[r²SCAN] SbB5As4O20 (I-4): volumetric mass density = 3.74 g/cm³, E_compound − E_competing phases = 39 meV/atom, energy of cohesion = 5.20 eV atom⁻¹
[r²SCAN] K2PdSi5S12 (P4/nbm): volumetric mass density = 2.17 g/cm³, E_compound − E_competing phases = 14 meV/atom, energy of cohesion = 4.13 eV atom⁻¹
[r²SCAN] RbBa7Lu4Bi4O24 (P-43m): V/N = 15.5 Å³/atom
[the study of doping limits (r²SCAN, against HSE06's band edges)] α-bismuth(III) oxide (No. 14): p-type pinning level E_pin − E_VBM = 0.87 eV, n-type Fermi-level pinning position below the conduction band edge = 0.72 eV
[DD-r²SCANH with spin-orbit coupling] stannite Cu₂CdSiTe₄: excess of the smallest direct bandgap over the fundamental bandgap at the DD-r2SCANH level = 0.04 eV
[r²SCAN+rVV10] LiInHfZrS₆ (No. 15), (201̄)-oriented surface: specific surface energy = 0.65 J m-2
[HSE06 with spin-orbit coupling] RbTh₂P₃ (No. 164): HSE06 direct–fundamental gap difference including SOC = 0.02 eV, decrease in the HSE06 bandgap on including SOC = 0.04 eV
[r²SCAN+rVV10] Yb₃SiO (No. 62), (010)-oriented surface (remark: perhaps lowered by a distortion): specific surface energy = 1.28 J m-2
[r²SCAN] Y₅IrTe₄ (No. 12): volumetric mass density = 6.56 g/cm³, E_compound − E_competing phases = 28 meV/atom, energy of cohesion = 5.15 eV atom⁻¹, density of states at the Fermi level = 0.54 per eV per atom
[r²SCAN] CsGaSe2-mC64 (C2/c): bulk modulus B = 25 GPa
[HSEsol] Mg₄B₆O₁₃ (No. 217): calculated Eg^dir = 6.91 eV, volumetric mass density = 2.99 g/cm³, E_compound − E_competing phases = -10 meV/atom
[r²SCAN+rVV10] Ga3AlN4 (Cmc21): calculated E_gap = 2.93 eV [observed: Ga3AlN4 (alloy, P63mc): band gap = 3.95 eV (film, 106 nm, 300 K, spectroscopic ellipsometry)]